First-principles data

With r²SCAN+rVV10, we obtain for LaAgOSe (P4/nmm) a computed widest gap near the Fermi level of 1.678 eV and a computed gap between filled and empty levels of 1.678 eV.
Calculations on a Ta atom occupying a Ga lattice site (Ta_Ga) in Ga2 Te5 (I4/m) (substituted fraction x = 1/8) with DSH (remark: doubtful) yield a computed widest gap near the Fermi level of 0.690 eV. Measurements on Ga2 Te5 (I4/m) find a smallest direct gap of 1.36 eV (film, optical absorption corrected for scattering).
With HSE, we obtain for As1 Cu1 O4 (C2/c) a computed widest gap near the Fermi level of 2.821 eV and a computed gap between filled and empty levels of 2.731 eV.
With HSE, we obtain for a neutral Zr vacancy (V_Zr) in S3 Tl2 Zr1 (P2_1/m) (calculated in a cell of 24 atoms) a computed widest gap near the Fermi level of 0.963 eV and a computed gap between filled and empty levels of 0.963 eV.
Calculations on As1 Co1 S1 (Pca2_1) with HSE yield a computed widest gap near the Fermi level of 1.737 eV and a computed gap between filled and empty levels of 1.737 eV. In the lab, it shows a band gap of 0.6 eV (cobaltite, 298 K).
Calculations on Al1 Cu1 Se1 Te1 (Cc) with r²SCAN-L yield a computed widest gap near the Fermi level of 1.325 eV and a computed gap between filled and empty levels of 1.325 eV.
With DD-RSH-CAM, we obtain for a Sn atom occupying a Pb lattice site (Sn_Pb) in Br6 Ge1 Pb2 (P-31m) (substituted fraction x = 1/6) a computed widest gap near the Fermi level of 3.537 eV and a computed gap between filled and empty levels of 3.537 eV.
Calculations on a Pb atom occupying a Cu lattice site (Pb_Cu) in Cd1 Cu2 Ge1 S2 Se2 (C2) (substituted fraction x = 1/8) with HSE yield a computed widest gap near the Fermi level of 1.045 eV and a computed gap between filled and empty levels of 0.000 eV.
With HSE, we obtain for neutral interstitial O (O_i) in Ca1 O7 Ti2 Zr1 (C2) (calculated in a cell of 33 atoms) a computed widest gap near the Fermi level of 5.222 eV and a computed gap between filled and empty levels of 5.222 eV.
Calculations on Pb5 S2 Se1 Te2 (Imm2) with r²SCAN+rVV10 yield a computed widest gap near the Fermi level of 0.567 eV and a computed gap between filled and empty levels of 0.567 eV.
With HSE, we obtain for Cs4LiNi5S8 (Cm) (far pair) (remark: doubtful: the moment doesn't fit the electron count, so bands are partly filled on this k-mesh) a computed widest gap near the Fermi level of 1.434 eV, a computed gap between filled and empty levels of 0.000 eV, a net spin moment of the cell of 1.5 μB and a largest spin moment on one atom of 0.286 μB.
Calculations on a Ru atom occupying an Al lattice site (Ru_Al) in tialite (Al2TiO5) (substituted fraction x = 1/12) with B3PW91 yield a computed widest gap near the Fermi level of 2.603 eV, a computed gap between filled and empty levels of 2.603 eV, a net spin moment of the cell of 1 μB and a largest spin moment on one atom of 0.814 μB.
Calculations on a Hg atom occupying a Cd lattice site (Hg_Cd) (next to 3 S and 1 Te) in Cd3 Mg3 S1 Te5 (P3m1) (substituted fraction x = 1/12) with GGA-PBEsol yield a computed widest gap near the Fermi level of 0.401 eV and a computed gap between filled and empty levels of 0.401 eV.
With HSE, we obtain for a Pb atom occupying a Mn lattice site (Pb_Mn) in Ac2 Mn1 Ni1 O6 (C2/m) (substituted fraction x = 1/4) a computed widest gap near the Fermi level of 2.258 eV, a computed gap between filled and empty levels of 2.258 eV, a net spin moment of the cell of 17 μB and a largest spin moment on one atom of 2.869 μB.
With EV93, we obtain for a neutral Sn-on-Si antisite (site 2 of 4) in SnSi7Ge8 (Amm2) (32-atom cell) a computed widest gap near the Fermi level of 0.686 eV and a computed gap between filled and empty levels of 0.686 eV.
Calculations on P substituting for O in Mg3ZnO4 (P-43m) (1 in 16) with N12 yield a computed widest gap near the Fermi level of 1.571 eV and a computed gap between filled and empty levels of 0.000 eV.
Calculations on a P atom occupying a Sb lattice site (P_Sb) in As2 Ga3 Sb1 (P-4m2) (substituted fraction x = 1/4) with r²SCAN yield a computed widest gap near the Fermi level of 0.584 eV and a computed gap between filled and empty levels of 0.584 eV.
With r²SCAN+rVV10, we obtain for a neutral O vacancy (V_O) (7-fold site) in Cs4 Fe1 O3 (P-1) (calculated in a cell of 32 atoms) (remark: doubtful: the moment doesn't fit the electron count, so bands are partly filled on this k-mesh) a computed widest gap near the Fermi level of 0.702 eV and a computed gap between filled and empty levels of 0.000 eV.
With HISS, we obtain for a Zr atom occupying a Nb lattice site (Zr_Nb) (4-fold site) in Na1 Nb3 O8 (Pmmn) (substituted fraction x = 1/12) (remark: doubtful) a computed widest gap near the Fermi level of 2.353 eV.
With DD-RSH-CAM, we obtain for Ti substituting for V in scheelite-type ScVO4 (I41/a) (1 in 8) a computed widest gap near the Fermi level of 3.748 eV, a computed gap between filled and empty levels of 0.000 eV, a net spin moment of the cell of 1 μB and a largest spin moment on one atom of 0.187 μB. Experiment gives undoped ScVO4 (I41/amd) an optical gap of 3.49 eV (77 K, lowest band of the luminescence excitation spectrum).
With LDA, we obtain for Br1 H1 In1 (C2/m) a computed widest gap near the Fermi level of 1.809 eV and a computed gap between filled and empty levels of 1.809 eV.
With PBE0, we obtain for a neutral Cl vacancy (V_Cl) (site 1 of 3) in C1 Cl6 Se1 Sr6 (P4/mmm) (calculated in a cell of 28 atoms) a computed widest gap near the Fermi level of 0.798 eV, a computed gap between filled and empty levels of 0.798 eV, a net spin moment of the cell of 1 μB and a largest spin moment on one atom of 0.041 μB.
With HSE, we obtain for a neutral Li vacancy (V_Li) (site 2 of 2) in Li1 O1 (P-6m2) (calculated in a cell of 48 atoms) (remark: doubtful: a missing or small moment may come from starting with too little spin, or none) a computed widest gap near the Fermi level of 3.998 eV and a computed gap between filled and empty levels of 0.000 eV. Experiment gives undoped Li1 O1 (P63/mmc) an optical gap of 3.0 eV (powder, 295 K, UV/Vis diffuse reflectance).
With GFN1-xTB (tight binding), we obtain for Sb substituting for B in zinc-blende BP (F-43m) (1 in 27) (remark: doubtful) a computed widest gap near the Fermi level of 0.687 eV. Measurements on undoped BP (F-43m) find a band gap of 2.0 eV (300 K).
Calculations on a neutral O vacancy (V_O) (next to 3 Al and 1 Li) in ordered spinel LiAl5O8 (calculated in a cell of 56 atoms) with PBE0-1/3 yield a computed widest gap near the Fermi level of 6.292 eV and a computed gap between filled and empty levels of 6.292 eV.
Calculations on a neutral Cl vacancy in TlO3Cl (R3m) (35-atom cell) with HSE (remark: doubtful: the cell's symmetry or starting geometry may have kept it from a lower structure) yield a computed widest gap near the Fermi level of 3.091 eV, a computed gap between filled and empty levels of 3.091 eV and a largest spin moment on one atom of 0.290 μB.
Calculations on a Nb atom occupying a W lattice site (Nb_W) in Ba1 O4 W1 (C2/c) (substituted fraction x = 1/4) with r²SCAN yield a computed widest gap near the Fermi level of 4.749 eV and a computed gap between filled and empty levels of 0.000 eV.
Calculations on zinc-blende BN with GGA-PBEsol yield a computed widest gap near the Fermi level of 4.283 eV and a computed gap between filled and empty levels of 4.283 eV. When it is measured, the band gap is 6.4 eV (zincblende, 300 K, indirect).
With LDA, we obtain for a Sn atom occupying a Mg lattice site (Sn_Mg) in antifluorite Mg2C (substituted fraction x = 1/32) a computed widest gap near the Fermi level of 0.727 eV and a computed gap between filled and empty levels of 0.000 eV.
Calculations on a neutral Sc vacancy (V_Sc) (site 2 of 2) in Ga2 In3 N8 Sc3 (P2/m) (calculated in a cell of 32 atoms) with N12-SX (remark: doubtful) yield a computed widest gap near the Fermi level of 1.343 eV.
Calculations on Al2 In2 N7 O1 Sc4 (R3m) (distant pair) with HSE yield a computed widest gap near the Fermi level of 1.954 eV and a computed gap between filled and empty levels of 0.000 eV.
Calculations on Mg2PdO4 (Imma) with HSE yield a computed widest gap near the Fermi level of 2.463 eV and a computed gap between filled and empty levels of 2.463 eV.